Calculated properties

With AM05, we obtain for wurtzite SiGe in P63mc (at 1 GPa) (remark: without LO-TO splitting) a maximum zone-center phonon frequency (no LO-TO splitting) of 415 cm-1. Experimentally, Si0.5Ge0.5 (diamond-type random alloy, Fd-3m) has a highest zone-centre phonon of 490 cm⁻¹ (film, 300 K, Raman scattering). With DFT-PBEsol, we obtain for Ba2 Br2 O2 Zn1 in C2/m (remark: without LO-TO splitting) a maximum zone-center phonon frequency (no LO-TO splitting) of 681 cm-1. Calculations on Mo2 S2 Se1 Te1 in Cm ((100) in-plane biaxial strain of -2%) with rVV10 (remark: without LO-TO splitting) yield a maximum zone-center phonon frequency (no LO-TO splitting) of 411 cm-1. With HSE06+D3(BJ), we obtain for α-tin monoxide in P4/nmm (remark: without LO-TO splitting) a maximum zone-center phonon frequency (no LO-TO splitting) of 497 cm-1. Calculations on Ge4 Si1 Sn3 in Amm2 ((100) in-plane biaxial strain of +0.5%) with MACE-MPA-0 (machine-learned potential) (remark: without LO-TO splitting) yield a maximum zone-center phonon frequency (no LO-TO splitting) of 297 cm-1. With DFT-r2SCAN, we obtain for Na2MgZrSe4 in P2/m (remark: without LO-TO splitting) a maximum zone-center phonon frequency (no LO-TO splitting) of 274 cm-1. Calculations on Bi1 O1 Sb1 Sr4 in I4mm with DFT-HSE06 (remark: without LO-TO splitting) yield a maximum zone-center phonon frequency (no LO-TO splitting) of 275 cm-1. With HISS, we obtain for MoPt2 intermetallic in Immm (remark: without LO-TO splitting) a maximum zone-center phonon frequency (no LO-TO splitting) of 194 cm-1. With DFT-r2SCAN, we obtain for gamma'-molybdenum monocarbide (remark: without LO-TO splitting) a maximum zone-center phonon frequency (no LO-TO splitting) of 699 cm-1. Calculations on cobalt(II) telluride in P63/mmc (lattice fixed to that of CrTe) with DFT-HSE06 (remark: doubtful; without LO-TO splitting) yield a maximum zone-center phonon frequency (no LO-TO splitting) of 172 cm-1. Calculations on HfTiPd intermetallic in P4/nmm (lattice fixed to that of HfTiCu) with DFT-HSE06 (remark: without LO-TO splitting) yield a maximum zone-center phonon frequency (no LO-TO splitting) of 322 cm-1. Calculations on LiY2AuO2Te2 in P-4m2 with DFT (LDA) (remark: without LO-TO splitting) yield a maximum zone-center phonon frequency (no LO-TO splitting) of 483 cm-1.